Calculated properties

According to DFT (PBEsol), Hg_In in scandium indium nitride Sc₂InN₃ (P-3m1, No. 164) (+3% equibiaxial strain in (0001) ∥ cubic {111}, replacing 1 in every 4) (remark: doubtful: it includes the strain energy of another functional's geometry) has a substitutional energy of 3.1 eV.

According to PW91, Cd₄S₂TeSe (I-42m, No. 121) has an average electron effective mass of 0.08 m_0.

According to MACE-MPA-0+D3(BJ) (machine-learned potential), a sheet of Ga₂TeSe (P3m1, No. 156) (N = 4 layers) has a cleaving energy of 0.4 J/m^2.

At the DFT (PBE) level, the (101) facet of strontium copper phosphide Sr₂Cu₆P₅ (I4/mmm, No. 139) (film thickness 8.1 Å) shows an average nearest-neighbor distance of 2.438 Å, a slab thickness between the outermost nuclei of 7.751 Å and a smallest interatomic separation of 2.290 Å.

According to DFT (PBEsol), Tiᵢ (q = 0) in MgTi₂P₂O₁₀ (P2₁/c, No. 14) (30-atom simulation cell, with respect to the elemental phases) has a defect formation energy of -0.6 eV.

At the DFT (PBE) level, Vac_Li (q = 0) in lithium fluoride LiF (supercell of 32 atoms) shows a total spin moment per cell of 1 Bohr magnetons and a largest local magnetic moment (spin contribution) of 0.079 Bohr magnetons.

At the DFT (PBEsol) level, the tin germanide Sn₅Ge₁₁ (Pmm2, No. 25) shows a density of states N(E) averaged over approximately EF ± 0.4 eV of 0.073 states/eV per atom.

At the SevenNet-0+D3(BJ) (machine-learned potential) level, Vac_O (q = 0) (site 1 of 2) in Hg₂SO₄ (P2/c, No. 13) (28-atom simulation cell, with respect to the elemental phases) shows a defect formation energy of 2.2 eV.

At the DFT (PBEsol) level, Vac_Zr (q = 0) in monoclinic ZrO₂ (P2₁/c, No. 14) (supercell of 24 atoms) shows a calculated largest eigenvalue gap in the neighborhood of the Fermi level of 3.289 eV and a calculated energy of the lowest unoccupied state relative to the highest occupied state of 0.000 eV. As measured, undoped ZrO2 (P21/c) has a band gap of 5.5 eV.

According to DFT (r2SCAN), intermetallic Fe₅Co₂Pt₂Ni (P2/m, No. 10) has a magnetic moment per atom of 2.0 μ_B/atom.

At the PBE+D3(BJ) level, a sheet of BiSb₃S₃Te₃ (Cm, No. 8) (N = 2 layers) shows an average nearest-neighbor distance of 2.848 Å, a geometric thickness (center to center of the outermost atoms) of 16.85 Å and an avg. interlayer spacing of 9.656 Å.

At the DFT (PBEsol) level, A15 Nb₃Si shows an isotropic aggregate VP of 6.329 km/s, a polycrystalline shear wave velocity of 3.374 km/s and a Debye temperature ΘD from the average sound velocity of 443.8 K. As measured, it has a Debye temperature of 310 K (A15).

According to PBEsol+D3(BJ), the (110) vacancy-ordered double perovskite Cs₂SnCl₆ surface (film thickness 14.6 Å) has a calculated minimum vertical band gap of 2.567 eV. Experiment gives bulk Cs2SnCl6 (vacancy-ordered double perovskite, Fm-3m) a band gap of 3.9 eV.

According to DFT (PBE), a sheet of SnPb₂Ge₃Se₆ has a calculated electronic band gap of 1.1 eV.

According to DFT (r2SCAN), the (0001) D019 Ti₃In surface (P6₃/mmc, No. 194) (film thickness 7.1 Å) has a work function φ of 4.2 eV.

According to DFT (PBEsol), a (11-20) film of tantalum carbide TaC (approx. thickness 11 Å, Si instead of the outermost C) has a calculated electronic band gap of 0.0 eV.

According to DFT (PBEsol), Vac_Cd (q = 0) in wurtzite CdO (P6₃mc, No. 186) (supercell of 36 atoms, under oxygen-rich conditions) has a defect formation energy of 2.9 eV.

At the DFT (PBE) level, the (100) facet of platinum palladium germanide PtPdGe₂ (Pmn2₁, No. 31) (film thickness 3.7 Å) shows a specific surface energy of 0.8 J/m^2.

According to DFT (PBE), the (11-20) WC-type ZrS surface (film thickness 8.6 Å) has an average nearest-neighbor distance of 2.587 Å, a slab thickness between the outermost nuclei of 7.057 Å and a smallest interatomic separation of 2.559 Å.

At the DFT (PBE) level, O_F in LiF₂H (R-3m, No. 166) (1 out of 16) (remark: doubtful) shows a substitutional energy of 4.1 eV.

According to PBE0@PBE, the (110) cubic CdF₂ surface (film thickness 15.2 Å) has a conduction band minimum below the vacuum level of 3.7 eV. In the lab, CdF2 (fluorite, Fm-3m) shows an electron affinity of 4 eV (single crystal, photoemission yield).

According to DFT (PBE), RuNiSi2 (P21) (remark: without LO-TO splitting) has a highest optical phonon frequency at Γ of 425 cm-1.

According to DFT (PBEsol), the (010) facet of gold aluminum sulfide AuAlS₃ (Cc, No. 9) (film thickness 16.9 Å) has a specific surface energy of 0.3 J/m^2.

According to DFT (PBE), the (110) CsCl-type VFe surface (film thickness 6.1 Å) (remark: doubtful) has a magnetic moment per atom of 0.0 μ_B/atom.

At the PBE+D3(BJ) level, In₃GaSe₂S₂ (P3m1, No. 156) shows a unit-cell parameter a of 3.881 Å and a unit-cell parameter c of 16.33 Å.

At the PW91 level, the (11-20) surface of Pb3SSeTe (P3m1) (6.5 Å film) shows an ionisation energy of 4.5 eV.

According to DFT (PBEsol), the (100) facet of magnesium cadmium selenide MgCdSe₂ (Pmn2₁, No. 31) (film thickness 8.5 Å) has an average nearest-neighbor distance of 2.544 Å, a slab thickness between the outermost nuclei of 6.883 Å and a smallest interatomic separation of 2.512 Å.

According to DFT (PBE), the (11-20) Ga₃P₂As surface (P3m1, No. 156) (film thickness 7.9 Å) has a specific surface energy of 0.6 J/m^2.

At the SevenNet-l3i5 (machine-learned potential) level, the (110) cubic NiO surface (film thickness 4.5 Å) (remark: not the ground state) shows a specific surface energy of 2.0 J/m^2.

At the DFT (PBE) level, α-CdSO₄ (Pmn2₁, No. 31) shows a unit-cell parameter a of 6.588 Å, a unit-cell edge length b of 4.857 Å, a unit-cell parameter c of 4.888 Å, a theoretical density of 4.426 g cm⁻³, an average nearest-neighbor distance of 1.622 Å and a smallest interatomic separation of 1.479 Å. Experimentally, it has a = 6.558, b = 4.698, c = 4.719 Å (diffraction, on the paper's own axes) and a density of 4.691 g/cm³ (orthorhombic).

At the DFT (PBE) level, Hf_Zr in zirconium tungsten carbide ZrWC₂ (P-6m2, No. 187) (x_Hf = 25%) shows a density of states N(E) averaged over approximately EF ± 0.4 eV of 0.565 states/eV per atom.

At the DFT (PBE) level, the cobalt sulfide Co₉S₈ (I4/mmm, No. 139) shows a density of states N(E) averaged over approximately EF ± 0.4 eV of 0.449 states/eV per atom.